- AlSbI in No. 164: r2SCAN calculated EP at the smallest direct gap 0.00 eV
- KNb(BO3)2 in R-3c: r2SCAN+rVV10 static dielectric constant ε0 11.4
- thallium thiogallate in No. 140: a calculation of effective masses (r2SCAN on HSE06's structure, without spin-orbit coupling) hole effective mass in the lightest direction 0.57 mₑ, largest principal effective mass of holes 7.53 mₑ, separation ΔE between the top valence band and the next lower band at the hole band edge 0.70 eV, smallest splitting between the lowest and next conduction bands near the conduction band minimum 2.49 eV, minimum VB1–VB2 splitting over states near the VBM 0.62 eV
- WRePt2 in No. 123, wavelength: 633, thickness: 10: PBE average 700–1350 nm optical absorption per particle volume for a small spherical nanoparticle in water 3.8 μm² per μm³, mean interband contribution to Im ε between 800 and 2500 nm 60.2
- ScTiN in No. 74: r2SCAN net spin moment 0.00 μB per atom
- AsSeI in No. 14: r2SCAN+rVV10 electron band mass 0.62 mₑ
- PtP2I2 in No. 14: r2SCAN ion-clamped dielectric constant 7.61
- KH in Pm-3m: HSE06+D3 calculated direct gap Eg^dir 4.65 eV, crystallographic density Dx 1.89 g/cm³, decomposition energy (negative if stable) 40 meV atom⁻¹ [experiment: KH (Fm-3m): density 1470 kg/m³, or 1.47 g/cm³ (298 K)]
- Zr3O4F4 in No. 174: r2SCAN, of the electrons alone, at long wavelengths index of refraction 1.866, birefringence 0.330
- Ba4O3(O2) in Pm: r2SCAN highest piezoelectric coupling k² for thickness-longitudinal vibration 10.6 %, d33,max 22.6 pC/N, maximum longitudinal piezoelectric stress coefficient 1.41 C/m2, maximum effective transverse piezoelectric coefficient e31,f 1.03 C/m2, g33,max 102.9 mV m/N, maximum energy harvesting figure of merit e31,f²/ε 5.1 GPa
- BaCd2P2 in No. 164: HSE06 cell volume per atom 25.7 A^3/atom
- Sc(CN2)F in No. 47: HSE06 ion-clamped dielectric constant 3.33, wavenumber of the lowest optical phonon at the Γ point 167 1/cm, maximum phonon frequency ω_max at Γ (with NAC) 2314 1/cm
- Li4HgP2 in R-3m: an optimally tuned hybrid (PBE-based) optimally tuned αSR 28.3 %, spread of the Wannier function used for tuning 3.25 Å²
- lead bromide fluoride in No. 166: r2SCAN+rVV10 crystallographic density Dx 6.56 g/cm³, cohesion energy 3.59 eV/atom
- CsBi2CuS4 in No. 36: r2SCAN+rVV10 formation enthalpy -0.67 eV/atom
- MgAg7 in No. 166: r2SCAN calculated bandgap 0.00 eV
- Sr3YSbTe3 in No. 123: r2SCAN+rVV10 cell volume per atom 34.9 A^3/atom
- Zr3CTe in Cmcm: r2SCAN, for the best-conducting or the mean polarisation lowest plasmon energy ħω_p (highest-conductivity or averaged polarization) 18.22 eV
- Hg3TaOF5 in No. 8: r2SCAN, for the best-conducting or the mean polarisation interband onset energy (interband ε₂ = 1, best-conducting or average polarisation) 0.96 eV, lowest plasmon energy ħω_p (highest-conductivity or averaged polarization) 0.95 eV
- KBeBr3 in No. 71: r2SCAN+rVV10 formation enthalpy -1.49 eV/atom
- Hg3CdAs2I2 in No. 26: r2SCAN+rVV10 electron band mass 0.16 mₑ
- BiCdO3 in No. 146: the learned potential PET-MAD, at its own relaxed structure and not DFT's MLIP-relaxed volume 14.46 A^3/atom, E_form (relaxed and evaluated with an ML potential) -1.179 eV/atom, energy above hull after MLIP-only relaxation -11 meV atom⁻¹
- OsSb2Te in No. 14, element: Sb: r2SCAN+rVV10, harmonic softest optical mode frequency at the Γ point (r2SCAN, negative for an unstable mode) 56 1/cm, frequency of the top phonon branch at Γ at the r2SCAN level, ignoring LO-TO splitting 240 1/cm, lowest r2SCAN phonon frequency at zone-boundary points q = G/2 (negative if imaginary) 43 1/cm, largest-magnitude imaginary frequency in the r2SCAN phonon spectrum (shown as negative, 0 if none) 0 1/cm, maximum phonon frequency (r2SCAN) 247 1/cm, mean vibrational frequency from the r²SCAN functional 150 1/cm
- mercuric bromoiodide in No. 59: HSE06 calculated direct gap Eg^dir 2.00 eV [experiment: HgIBr (alloy, Cmc21): band gap 2.7 eV (approximate absorption edge from UV-vis diffuse reflectance)]